1. RbScC2O6 (R-3, no. 148): HSE06 hybrid DFT theoretical min. direct gap 5.552 eV, hole effective mass (harmonic mean over directions) 4.286 m_e, arithmetic mean of the Voigt and Reuss shear moduli 23.51 GPa, E_VRH 60.24 GPa, elastic constant C11 133.8 GPa, elastic constant C12 31.78 GPa
2. InSeF (C2/m, no. 12): HSE06+D3(BJ) effective mass of electrons 0.24 m_e
3. ordered BeS0.5Se0.5 (P-4m2, no. 115): r2SCAN meta-GGA a 3.551 Å, lattice parameter c 5.018 Å, volumetric mass density 3.388 g/cm3, mean distance to the closest neighbouring atom 2.155 Å, shortest Be nearest-neighbour distance 2.136 Å, longest Be bond length in the first coordination shell 2.213 Å
4. FeCo2Pb (Fm-3m, no. 225), keeping the FeCo2Ge lattice: PET-OMat-S (machine-learned potential) (remark: without LO-TO splitting) maximum zone-center phonon frequency (no LO-TO splitting) 278 1/cm
5. IrAl5 (Pmmm, no. 47), (010) in-plane biaxial strain of +2.4%: optB88-vdW DOS within ~0.2 eV of E_F 0.358 states/eV per atom
6. FeIr4 (R-3m, no. 166): DFT (PBEsol) elastic constant C13 164.4 GPa, elastic constant C33 630.5 GPa, elastic constant C44 177.6 GPa, maximum spin magnetic moment on a single atom 2.411 μ_B, Hill-averaged Poisson ratio 0.243, polycrystalline longitudinal sound velocity 5.485 km s⁻¹
7. ZnS (P63mc, no. 186), (0001) in-plane biaxial strain of +3%: Stillinger-Weber (force field) cell volume per atom 20.3 Å^3/atom [lab value: unstrained ZnS (16-layer polytype, P63mc): volume = 19.78 Å³/atom (diffraction)]
8. Ag2HgSnS3Se (Cm, no. 8), +2% [010] uniaxial strain: DFT (PBEsol) E_strain 1.253 meV atom⁻¹, tension-positive uniaxial stress 0.809 GPa
9. AgGaSe2 (P-4m2, no. 115), +1.6% [110] uniaxial strain: PET-OMat-S (machine-learned potential) cell volume per atom 25.9 Å^3/atom [lab value: unstrained AgGaSe2 (I-42d): volume = 24.26 Å³/atom (diffraction)]
10. Al3N2P (P3m1, no. 156): PET-OMAD-S (machine-learned potential) (remark: without LO-TO splitting) maximum zone-center phonon frequency (no LO-TO splitting) 716 1/cm
11. ordered In0.25Ga0.75Te0.75S0.25 (P3m1, no. 156), (0001) in-plane biaxial strain of +1%: HSE06+D3 theoretical band gap E_g 1.12 eV
12. Tl2SBr3Cl3 (Fmm2): LC-ωPBE cell volume per atom 28.6 Å^3/atom